Calculated properties

crystal & space group & functional & result & observed \\
\hline
LiPuPt & P6$_3$/mmc & PBE & E$_f$ -0.52 eV/atom & - \\
iron(III) niobate & C2/m & PBE & ρ$_{calc}$ 4.53 g/cm3; energy above the lowest-energy combination of other phases 12 meV atom⁻¹; cohesive energy 6.14 eV/atom & - \\
AgReO4 & I41/amd & DD-r2SCANH with spin-orbit coupling & lowest direct band-to-band transition energy minus band gap in DD-r2SCANH 0.06 eV & - \\
Cd2(CN2)F2 & P2/m & r2SCAN & E$_f$ -1.03 eV/atom & - \\
Sr$_3$BiO$_3$I$_3$ & P2$_1$/m & r2SCAN & r2SCAN high-frequency relative permittivity 3.70 & - \\
KRuO$_3$ & R$\bar{3}$c & r2SCAN & maximum local magnetic moment 1.37 Bohr magnetons; magnetization 0.00 T; lowest energy among non-FM spin configurations, referenced to FM -263 meV per magnetic atom & - \\
rubidium ferrite & I$\bar{4}$2d & r2SCAN & ρ$_{calc}$ 4.29 g/cm3; cohesive energy 4.56 eV/atom & - \\
Tl$_2$MnO$_4$ & Fddd & r2SCAN+rVV10 & mean atomic volume 17.3 Å³/atom & - \\
calcium perchlorate & I$\bar{4}$ & r2SCAN & mean atomic volume 12.9 Å³/atom & Ca(ClO4)2 (Pbca): volume = 13.46 Å³/atom (295 K, diffraction) \\
AgPdCrF$_6$ & F$\bar{4}$3m & r2SCAN+U & net magnetic moment μ 0.56 μ_B/atom & - \\
CeMoIr$_4$Si$_2$ & Immm & r2SCAN & mean atomic volume 16.2 Å³/atom & - \\
Cd(OH)Cl & P63mc & HSE06 & calculated energy gap 4.05 eV & - \\
CsKBe$_2$O$_3$ & C2/m & r2SCAN+rVV10 & ρ$_{calc}$ 3.45 g/cm3; energy above the lowest-energy combination of other phases 38 meV atom⁻¹; cohesive energy 4.88 eV/atom & - \\
NaMnO2 & Pnma & r2SCAN+U+rVV10 & net magnetic moment μ 0.00 μ_B/atom & - \\
KMgGeS$_3$ & Cm & HSE06 & calculated minimum direct band gap 3.71 eV & - \\
GdBiO2Br2 & P4mm & r2SCAN+rVV10 & E$_f$ -2.25 eV/atom & - \\
RbYS$_2$ & R$\bar{3}$m & HSE06 & E$_f$ -2.06 eV/atom & - \\
Ba$_5$P$_2$Br$_4$ & C2/m & r2SCAN & E$_f$ -1.99 eV/atom & - \\
Ca$_2$Cu$_2$Ga & Immm & r2SCAN & mean atomic volume 20.5 Å³/atom & - \\
lanthanum gadolinium oxide & P3m1 & r2SCAN & ρ$_{calc}$ 7.46 g/cm3; energy above the lowest-energy combination of other phases 30 meV atom⁻¹; cohesive energy 6.97 eV/atom & - \\
CaMgAsH & P4/nmm & r2SCAN & r2SCAN high-frequency relative permittivity 7.41 & - \\
europium hexaboride & Pm$\bar{3}$m & PBE & net magnetic moment μ 0.00 μ_B/atom & saturation moment per atom = 1 μB (cubic hexaboride) \\
BaPbSiO3(SeO3) & P1 & r2SCAN & calculated minimum direct band gap 4.33 eV & - \\
RbCdSb & P6$_3$/mmc & r2SCAN+rVV10 & ρ$_{calc}$ 4.87 g/cm3; cohesive energy 2.15 eV/atom & - \\